Formula; Symmetry; Case; expt.; Functional; Remark; Result
V₈Ir; I4/mmm; (100) face, slab thickness = 17.8 Å; -; r2SCAN+SOC; doubtful: it includes the strain energy of another functional's geometry; surface energy σ 3.1 J/m²
Ca₃Fe₃Si₂SbO₁₄; P321; -; -; r2SCAN+rVV10; not the ground state; "computed widest band gap in the vicinity of the Fermi level 1.766 eV; computed HOMO-LUMO gap 1.766 eV"
TiMo₆Al; C2/m; neutral O interstitial, 24-atom supercell, elemental reference states; -; TM; doubtful: it includes the strain energy of another functional's geometry; energy of formation -1.8 eV
SrPd6Sb4; P-6m2; neutral Pd vacancy (11-fold site), 33-atom cell; -; vdW-DF-cx; -; density of electronic states g(E) within roughly 0.4 eV on either side of the Fermi level 0.477 states/eV per atom
Cu₄Zn₅; I4/mmm; -; -; r2SCAN; -; formation energy per atom -0.1 eV atom⁻¹
Mg₃PtGa₃Ge₂; P6̄2m; (101̄0) face, slab thickness = 11.7 Å; -; BEEF-vdW; -; density of electronic states g(E) within roughly 0.2 eV on either side of the Fermi level 0.286 states/eV per atom
Ba2Cu2Cd2S5; C2/m; (100) surface, 6.6 Å film; bulk Ba2Cu2Cd2S5 (C2/m): band gap = 2.21 eV (UV-vis diffuse reflectance); HISS+SOC; -; computed minimum direct band gap 2.502 eV
TiMoSeTe₃; C2/m; -; -; rVV10; -; formation energy per atom -0.4 eV atom⁻¹
Pt2CuIn4; R-3m; -; -; PBEsol; -; density of electronic states g(E) within roughly 0.2 eV on either side of the Fermi level 0.439 states/eV per atom
NbCo3; Pmmn; -; -; PBEsol; -; computed energy band gap 0.0 eV
Na3BrI2; I4/mmm; (110) surface, 15.7 Å film; -; PBEsol; -; electron affinity 2.2 eV
zirconium germanate; C2/c; -; -; DD-r2SCANH; -; "computed widest band gap in the vicinity of the Fermi level 6.481 eV; computed HOMO-LUMO gap 6.481 eV"